Crystal  Symmetry  System  expt.  Theory  Calculated band gap [eV]
strontium orthoplumbate  I4/mmm, #139  cell parameters taken from Sr₂GeO₄  unstrained Sr2PbO4 (orthorhombic Pbam): band gap 1.75 eV (powder, 300 K, UV-Vis diffuse reflectance)  vdW-DF3-opt2  1.83
LaScO2Te  I4mm  -  -  SCAN+rVV10  1.17
K2MgH3F  Immm  +2% biaxial strain in the (001) plane  -  PBEsol  3.39
3R-indium monoselenide  -  [1-100], [11-20] shear strain component = +1.12%  unstrained InSe (R3m): band gap 1.26 eV (300 K, Photoluminescence)  GW (G0W0@r²SCAN)  1.43